Computed values

Compound	Symmetry	Theory	Remark	E_form [eV/atom]	lab value
Ca4GeTe4Se	No. 79	r2SCAN meta-GGA	-	-1.57	-
Ba2Si3O8 (dibarium trisilicate)	No. 14	r²SCAN+D4	doubtful: it includes the strain energy of another functional's geometry	-3.27	formation enthalpy -4194 kJ/mol (298 K, calorimetry)